Simulation summary

| formula | symmetry | case | functional | remark | result | experiment |
|---|---|---|---|---|---|---|
| cubic Ca$_{4}$MgRu | F-43m | - | r²SCAN | - | density 2.61 g/cm³; energy above competing phases 77 meV/atom; cohesive energy 2.69 eV/atom; states at Fermi level 0.41 per eV per atom | - |
| GaAlO3 | R3c | - | HSE06 | - | calculated least direct gap 5.97 eV | GaAlO3 (alloy, R-3c): band gap 6.45 eV (film, XPS energy-loss onset) |
| C-type Sc$_{2}$O$_{3}$ | - | temperature: 300 | Boltzmann equation in PBEsol | - | mean lattice thermal conductivity at 300 K by the Boltzmann equation in PBEsol 13.19 W/(m K); lattice thermal conductivity in its worst direction at 300 K by the Boltzmann equation in PBEsol 13.19 W/(m K); ratio of the best direction's lattice thermal conductivity to the worst's at 300 K by the Boltzmann equation in PBEsol 1.00; mean width of the phonons, as a share of their frequency, at 300 K by the Boltzmann equation in PBEsol 1.20 %; share of the lattice thermal conductivity that is tunnelling between modes at 300 K by the Boltzmann equation in PBEsol 9.00 % | thermal conductivity 16.5 W/(m K) (bixbyite, 303 K, undoped) |
| hexagonal BeW$_{3}$O$_{7}$ | P6$_{3}$ | - | r2SCANh, of the electrons alone, at long wavelengths | - | birefringence 0.319; refractive index 2.642 | - |
| ScZr4B6C2 | R-3m | - | r²SCAN | - | resistivity at 300 K 13 μΩ cm | - |
| Hf2(CN2)F6 | P42/mcm | - | r2SCANh | without LO-TO splitting | top optical phonon 2358 cm⁻¹ | - |
| Ni$_{3}$In$_{2}$S$_{2}$ shandite | - | - | r²SCAN | - | bulk modulus 86 GPa | - |
| monoclinic Cu$_{2}$Ta$_{4}$O$_{11}$ | P2/c | - | r2SCAN+U | - | density 8.18 g/cm³; energy above competing phases 19 meV/atom | - |